Simulation summary

r2SCAN gives AlTaO4 in Cmmm a volume per atom of 10 A^3/atom. Experimentally, AlTaO4 (C2/m) has a volume of 11.73 Å³/atom (diffraction).

r2SCAN+rVV10 predicts that CdLi2GeSe4 in I-42m, No. 121 has a volume per atom of 24 A^3/atom.

r2SCAN gives Au3CuTh2 in P6/mmm, No. 191 a volume per atom of 22 A^3/atom.

r2SCAN gives ReAg3O4Te in P2_12_12_1, No. 19 a volume per atom of 23 A^3/atom.

r2SCAN gives ZnV4Si7 in C2/c, No. 15 a volume per atom of 13 A^3/atom.

r2SCAN predicts that BaBe2N2 in I4/mcm has a volume per atom of 13 A^3/atom.

r2SCAN gives TiZnCa2O5 in Ima2, No. 46 a volume per atom of 12 A^3/atom.

r2SCAN+rVV10 gives OsRe16MoAs42 in Cm, No. 8 a volume per atom of 17 A^3/atom.

HSE06 gives SnCa3O in P6_3/mmc, No. 194 a volume per atom of 23 A^3/atom. When SnCa3O (Pm-3m) is measured, the volume is 22.59 Å³/atom (diffraction).

r2SCAN+rVV10 predicts that Cs2C12Te3 in Pm, No. 6 has a volume per atom of 21 A^3/atom.

r2SCAN predicts that MgLa2O4 in Cmce, No. 64 has a volume per atom of 14 A^3/atom.

r2SCAN gives Pd10CoFe in P3m1, No. 156 a volume per atom of 15 A^3/atom.